Computed values

crystal & space group & theory & atomic volume [Å^3/atom] & measured \\
\hline
thallium cadmium iodide (Tl$_4$CdI$_6$) & P4/mnc, #128 & r2SCAN+D4 & 39.2 & volume 37.20 Å³/atom (293 K, diffraction) \\
sodium silicide (Na$_3$Si$_{17}$) & Fd$\bar{3}$m, #227 & vdW-DF-cx & 20.0 & - \\